Computed values

According to DFT (PBEsol), ordered Ge0.2Si0.8C in I-4, no. 82 has a bulk modulus B0 of 214 GPa. According to r2SCAN meta-GGA, Zr2CIn MAX phase has a bulk modulus B0 of 126 GPa. Measurements on Zr2CIn (P63/mmc) find a bulk modulus of 127 GPa (211 MAX phase, hexagonal, powder, high-pressure XRD in DAC). According to SevenNet-l3i5 (machine-learned potential), Ca3TiCBi2 in P-6m2, no. 187 has a bulk modulus B0 of 60 GPa. At the PET-OMat-S (machine-learned potential) level, GaCd4Ni5 in P4/m, no. 83 shows a bulk modulus B0 of 113 GPa. At the DFT-LDA level, Mg3S2Te in P3m1, no. 156 shows a bulk modulus B0 of 51 GPa. According to EAM (force field), Co2MoTi3 in Fmm2, no. 42 (remark: doubtful: it relaxed to a cell whose proportions differ from the given one's by over 8%) has a bulk modulus B0 of 150 GPa. According to MACE-MPA-0 (machine-learned potential), FePt2Co in Pmmm, no. 47 has a bulk modulus B0 of 214 GPa. At the DFT (PBEsol) level, Ti2PbSrO6 in Fm-3m, no. 225 shows a bulk modulus B0 of 188 GPa. According to GFN1-xTB (tight binding), GeSi13 in R3 has a bulk modulus B0 of 83 GPa. At the DFT-LDA level, Pb in Fd-3m, no. 227 (at 1.5 GPa) shows a bulk modulus B0 of 42 GPa. In experiments on Pb (Fm-3m) at ambient pressure, the bulk modulus is 41 GPa. According to WC, ZnSe2 in Pa-3, no. 205 (keeping the CdSe2 lattice) has a bulk modulus B0 of 33 GPa. According to r2SCAN meta-GGA, InY3N4 in Pm-3m, no. 221 (keeping the Sc3InN4 lattice) has a bulk modulus B0 of 360 GPa.